Calculated properties

Compound & Symmetry & Case & Theory & Remark & Result & experiment \\
\hline
triclinic C5H13N3O3 & #2 & +1% biaxial strain in the (001) plane & r2SCAN+D3(BJ) & - & average volume per atom 8.8 Å^3/atom & unstrained C5H13N3O3 (P-1): volume 9.02 Å³/atom (120 K, diffraction) \\
tetragonal CdHg4Se2Te3 & #119 & - & Stillinger-Weber (force field) & - & average volume per atom 31.5 Å^3/atom & - \\
trigonal MgHf2Ni4Al & #164 & +1% biaxial strain in the (10-10) plane, other dimensions held & MACE-MPA-0 (machine-learned potential) & - & strain energy per atom 3.177 meV/atom; half-trace of the in-plane stress tensor (compression negative) 3.331 GPa & - \\
monoclinic Ge2H4O2SSe & #7 & at 1 GPa & r2SCAN+D3(BJ) & - & calculated minimum direct energy gap 3.016 eV & - \\
orthorhombic RuCoNi2 & #44 & +1.5% uniaxial strain along [001], other dimensions held & DFT (PBEsol) & - & average DOS within approximately ±0.2 eV of the Fermi level 1.462 states/eV per atom; mean carrier speed at the Fermi energy 2.217 10⁵ m/s; electron spin polarization in an energy window around E_F -14.76 %; maximum site-projected spin moment 1.573 μ_B; strain energy per atom 2.559 meV/atom; uniaxial stress (+ tensile, − compressive) 5.547 GPa & - \\
Nb2Mn3Mo & R-3m & - & SevenNet-0 (machine-learned potential) & - & second-order elastic constant C44 41.16 GPa; ν_H 0.403; polycrystalline longitudinal elastic wave velocity v_l 5.413 km s⁻¹; polycrystalline transverse sound velocity 2.184 km s⁻¹; Debye temperature (elastic) 302.3 K & - \\
Pb2Hg4SSe5 & P3m1 & - & DFT-LDA & doubtful: the gap is so narrow that the bands may be crossed or inverted & calculated minimum direct energy gap 0.147 eV & - \\
tetragonal NaLaHf2O6 & #123 & - & MACE-MPA-0 (machine-learned potential) & - & bulk elastic modulus 173 GPa & - \\
hexagonal Nb2SiC & #194 & -1% biaxial strain in the (0001) plane & DFT (PBEsol) & - & calculated band gap E_g 0.00 eV & - \\
tetragonal ZrNi2In5 & #139 & - & vdW-DF2 & - & average volume per atom 21.3 Å^3/atom & - \\
SrBi2Se6 & P-31m & - & r2SCAN meta-GGA & - & mass density 5.688 g/cm3; mean nearest-neighbour (NN) spacing 2.735 angstrom; lattice parameter a 7.486 angstrom; lattice parameter c 5.892 angstrom; ⟨d⟩ from the Se site to its 2 NNs 2.767 angstrom & - \\
orthorhombic CaCePd2As2 & #51 & -0.8% uniaxial strain along [001] & PET-OMat-S (machine-learned potential) & - & average volume per atom 21.3 Å^3/atom & - \\
Rh6IrPt & P4/mmm & - & HSE06 hybrid DFT & - & average DOS within approximately ±0.2 eV of the Fermi level 0.764 states/eV per atom & - \\
Y2PdSi & P21/m & - & DFT (PBEsol) & - & average volume per atom 21.9 Å^3/atom & - \\
W3Se4 & P63/m & - & HSE06 hybrid DFT & - & average volume per atom 20.1 Å^3/atom & - \\
tetragonal Bi2O2Te & #139 & - & DFT (PBEsol) & - & average DOS within approximately ±0.4 eV of the Fermi level 0.074 states/eV per atom & - \\